Formula & Space group & Functional & Mean atomic volume [A^3/atom] & experiment \\
\hline
Heusler MgNi$_2$In & - & revTPSS & 14.1 & - \\
Mn$_2$Pd$_5$Au$_5$ & No. 12 & r2SCAN & 16.0 & - \\
LiNiSbO4 & P4122 & HSE06 & 11.1 & - \\
Ca7Pb3O2 & Cmmm & r2SCAN & 24.0 & - \\
Bi$_8$Cd$_{16}$Sb$_7$PO$_{48}$ & No. 146 & r²SCANh & 13.5 & - \\
ScVMoO$_7$ & No. 2 & r²SCAN+U & 15.5 & - \\
rutile titanium dioxide & - & r²SCAN+U+rVV10 & 10.4 & volume = 10.40 Å³/atom (diffraction) \\
YInSe$_3$ & No. 160 & r2SCAN & 29.5 & - \\